DFT results

We ran HSE06 on V₂IrRh intermetallic [Cmmm, no. 65] (2 + 2 superlattice) and found that its density of states within about 0.4 eV of the Fermi level is 0.243 states/eV per atom.
As measured, Co0.5Ni0.5 (alloy, Fm-3m) has a magnetic anisotropy constant of -0.0108 MJ/m³ (293 K, K1; composition in %). As measured, CoNi (Fm-3m) has an ordered moment of 1.8 μB (for Co, neutron diffraction). When L10 CoNi (1 + 1 superlattice) is calculated with LDA, the density of states within about 0.4 eV of the Fermi level is 1.204 states/eV per atom, the spin polarisation near the Fermi level is -62.28 %, the largest spin moment on one atom is 1.593 μB, the magnetocrystalline anisotropy (positive for an easy axis) is 0.077 meV/atom, the magnetocrystalline anisotropy per volume (positive for an easy axis) is 1.219 MJ/m³ and the orbital moment of the most magnetic element is 0.090 μB.
When hafnium ditelluride [P6₃mc, no. 186] is calculated with optB86b-vdW, the density of states within about 0.4 eV of the Fermi level is 0.307 states/eV per atom.
We ran N12 on palladium nickel platinum silicide (Pd₂NiPtSi₂) [P2₁/m, no. 11] (2 + 2 superlattice) and found that its density of states within about 0.4 eV of the Fermi level is 0.204 states/eV per atom.
We ran WC on LiIrNiGa [F-43m] and found that its density of states within about 0.4 eV of the Fermi level is 0.385 states/eV per atom.
When Ti₂TaNbBi₂ intermetallic [P4mm, no. 99] (1 + 1 superlattice) is calculated with r²SCAN (remark: doubtful: the average over energy may be far from the value at the Fermi level itself, and can even change the other way), the density of states within about 0.4 eV of the Fermi level is 0.629 states/eV per atom.
When cobalt nickel nitride (Co₄Ni₄N) [Pmm2, no. 25] (2 + 2 superlattice) is calculated with PBEsol, the density of states within about 0.4 eV of the Fermi level is 1.235 states/eV per atom, the spin polarisation near the Fermi level is -51.23 % and the largest spin moment on one atom is 1.905 μB.
When Mg₄Ag₆InHg intermetallic [P2/m, no. 10] (1 + 1 superlattice) is calculated with LDA, the density of states within about 0.4 eV of the Fermi level is 0.246 states/eV per atom.
When hafnium zirconium nickel silicide (HfZrNi₂Si₄) [P4mm, no. 99] is calculated with HSE12, the density of states within about 0.4 eV of the Fermi level is 0.394 states/eV per atom.
We ran PBEsol on B27-titanium monoboride and found that its density of states within about 0.4 eV of the Fermi level is 0.544 states/eV per atom.
When HfPd₃ intermetallic [Pm3̄m, no. 221] is calculated with LDA, the density of states within about 0.4 eV of the Fermi level is 0.528 states/eV per atom.
When TaTiIr₂Rh₂Zn₂ [P4̄m2, no. 115] (2 + 2 superlattice) is calculated with OFR2 (remark: doubtful: the average over energy may be far from the value at the Fermi level itself, and can even change the other way), the density of states within about 0.4 eV of the Fermi level is 0.321 states/eV per atom.
We ran AM05 on Sc3C [R-3m] and found that its density of states within about 0.4 eV of the Fermi level is 1.160 states/eV per atom.
When CoFe (Pm-3m) is measured, the ordered moment is 2.9 μB (for Fe, ordered alloy, neutron diffraction and magnetometer). We ran PBEsol on B2 CoFe and found that its density of states within about 0.4 eV of the Fermi level is 0.895 states/eV per atom, its spin polarisation near the Fermi level is -64.91 % and its largest spin moment on one atom is 2.715 μB.
Experiment gives CoPt3 (Pm-3m) an ordered moment of 1.64 μB (for Co, polarized neutron diffraction). Experiment gives Co0.25Pt0.75 (alloy, disordered fcc, Fm-3m) a magnetic anisotropy constant of 0.25 MJ/m³ (perpendicular anisotropy energy, (111)-textured 200 Å-class film grown at 200 °C on Pt underlayer). When CoPt3 [Pm-3m] is calculated with PBEsol, the density of states within about 0.4 eV of the Fermi level is 1.338 states/eV per atom, the spin polarisation near the Fermi level is -42.56 %, the largest spin moment on one atom is 1.903 μB, the magnetocrystalline anisotropy (positive for an easy axis) is 0.000 meV/atom, the magnetocrystalline anisotropy per volume (positive for an easy axis) is 0.000 MJ/m³ and the orbital moment of the most magnetic element is 0.055 μB.
When Ta2V [P4/mmm] is calculated with MS-B86bl, the density of states within about 0.4 eV of the Fermi level is 1.496 states/eV per atom.
When IrRh₂Ga₃ intermetallic [P4/mmm, no. 123] is calculated with r²SCAN+SOC, the density of states within about 0.4 eV of the Fermi level is 0.397 states/eV per atom.
When Zr₂Nb₂AlGa intermetallic [P4mm, no. 99] (1 + 1 superlattice) is calculated with PBEsol, the density of states within about 0.4 eV of the Fermi level is 0.838 states/eV per atom.
We ran AM05 on ZnCoPd6 [P-6m2] (1 + 1 superlattice) and found that its density of states within about 0.4 eV of the Fermi level is 1.180 states/eV per atom, its spin polarisation near the Fermi level is -37.92 % and its largest spin moment on one atom is 2.013 μB.
When MoWRhCo [Pmmm] (2 + 2 superlattice) is calculated with r²SCAN+rVV10 (remark: doubtful: differences from other cells or methods may come from unequal k-meshes, smearings or other settings), the density of states within about 0.4 eV of the Fermi level is 0.659 states/eV per atom.
We ran optB86b-vdW on NiIrGe2 [Pmc21] (1 + 1 superlattice) and found that its density of states within about 0.4 eV of the Fermi level is 0.346 states/eV per atom.
We ran PBEsol on NiAgIn4 [P4/nbm] (1 + 1 superlattice) and found that its density of states within about 0.4 eV of the Fermi level is 0.449 states/eV per atom.
We ran PBEsol on magnesium cobalt platinum silicide (MgCoPtSi₂) [C2/m, no. 12] (1 + 1 superlattice) and found that its density of states within about 0.4 eV of the Fermi level is 0.511 states/eV per atom.
When Sc₃TiNiPt intermetallic [P4/mmm, no. 123] (1 + 1 superlattice) is calculated with r²SCAN (remark: doubtful: the cell isn't fully relaxed), the density of states within about 0.4 eV of the Fermi level is 0.696 states/eV per atom and the largest spin moment on one atom is 1.190 μB.